formula & space group & case & method & remark & result & measured \\
\hline
BiSO & I4/mmm, tetragonal & - & DFT-PBEsol & doubtful: the gap is so narrow that the bands may be inverted & mean electron effective mass 0.32 electron masses & - \\
Cd$_4$As$_5$P$_3$ & P2, monoclinic & - & DFT-r2SCAN & - & bulk modulus 47 GPa & - \\
NbPt$_2$ & Immm, orthorhombic & applied [100]–[001] shear of +4.5% & DFT-PBEsol & without LO-TO splitting & highest zone-center phonon frequency 200 cm⁻¹ & - \\
MoWC2 & P63/mmc & - & DFT-PBEsol & - & volume 10.3 Å³ per atom & - \\
Hf$_2$ZrVN$_4$ & P$\bar{6}$m2, hexagonal & lattice parameters set to Hf$_2$ZrTiN$_4$ values & DFT-PBEsol & - & resistivity at 300 K 89.1 μΩ cm & - \\
FeMn$_4$ & I4/m, tetragonal & P = 12 GPa & optB86b-vdW & - & net magnetic moment 0.00 μB per atom & - \\
V$_6$WGe & Pm$\bar{3}$, cubic & - & DFT-r2SCAN & - & volume 13.7 Å³ per atom & - \\
HfPd$_6$Zn & P4/mmm, tetragonal & - & DFT-HSE06 & - & volume 15.3 Å³ per atom & - \\
K$_2$NaInI$_4$ & P2/m, monoclinic & uniaxially strained by +1.5% along [010] & DFT-r2SCAN & - & lattice constant a 8.429 Å; lattice constant b 4.962 Å; lattice constant c 8.515 Å; density 3.584 g/cm³; mean distance to the nearest neighbour 3.406 Å; shortest distance from Na to its first shell of neighbours 3.326 Å & - \\
LiRh$_6$Si$_4$ & P$\bar{6}$m2, hexagonal & - & DFT-PBEsol & - & density of states within about 0.4 eV of the Fermi level 0.437 states/eV per atom; shear modulus (Hill average) 80.66 GPa; Young's modulus (Hill average) 214.0 GPa; elastic constant C11 303.9 GPa; elastic constant C12 162.3 GPa; elastic constant C13 162.4 GPa & - \\
wurtzite BP & P63mc & +0.75% biaxial strain in the (11-20) plane & DD-r2SCANH & - & computed smallest direct gap 3.495 eV & BP (F-43m): smallest direct gap 4.25 eV (film, photo- and electroreflectance) \\
Cs$_4$KCuO$_2$Te & P4/mmm, tetragonal & - & MACE-MPA-0+D3(BJ) (machine-learned potential) & - & formation energy -1.10 eV per atom & - \\
ZnHg$_3$S$_4$ & P$\bar{4}$3m, cubic & - & DFT (LDA) & doubtful: it includes the strain energy of another functional's geometry & energy of mixing from ZnS and HgS in the F-43m structure 11.92 meV/atom & - \\
Li2HfF6 & P-31m & - & QSGW & - & computed smallest direct gap 13.92 eV & - \\
B$_3$P$_2$Sb & Imm2, orthorhombic & uniaxially strained by +2.4% along [100] & DFT-PBEsol & - & lattice constant a 3.428 Å; lattice constant b 10.05 Å; lattice constant c 4.733 Å; density 4.400 g/cm³; mean distance to the nearest neighbour 1.998 Å; shortest distance from B to its first shell of neighbours 1.952 Å & - \\
MgCd2BeS4 & Pm & - & DFT-r2SCAN & without LO-TO splitting & highest zone-center phonon frequency 523 cm⁻¹ & - \\
Li$_2$InGaO$_4$ & I$\bar{4}$, tetragonal & P = 6 GPa & DFT-r2SCAN & without LO-TO splitting & highest zone-center phonon frequency 685 cm⁻¹ & - \\
GdIrSi$_3$ & I4mm, tetragonal & - & DFT-PBEsol & - & net magnetic moment 1.38 μB per atom & - \\
V8Au & I4/mmm & -2% biaxial strain in the (001) plane & DFT-r2SCAN & - & strain normal to the (001) plane 2.241 % & - \\
Zn$_2$SiO$_4$-III & Pnma, orthorhombic & applied [001]–[010] shear of +1.5% & rigid-ion Morse (force field) & - & energy relative to the unstrained cell 0.323 meV/atom; shear stress 0.575 GPa & - \\
Li3WO3F3 & R3 & - & evGW0@r2SCAN & - & computed band gap 8.14 eV & - \\
Pb$_6$CdTe$_7$ & I4/mmm, tetragonal & - & GFN1-xTB (tight binding) & - & shear modulus (Hill average) 35.63 GPa; Young's modulus (Hill average) 93.68 GPa; elastic constant C11 142.5 GPa; elastic constant C12 118.1 GPa; elastic constant C13 11.30 GPa; elastic constant C33 196.6 GPa & - \\
InTe & R$\bar{3}$m, rhombohedral & - & DFT (LDA) & - & volume 34.2 Å³ per atom & InTe (Fm-3m): volume 29.22 Å³/atom (diffraction) \\
BaS3 & Aea2 & +2.4% uniaxial strain along [010] & OFR2 & - & energy relative to the unstrained cell 1.514 meV/atom; uniaxial stress, positive in tension 0.797 GPa & - \\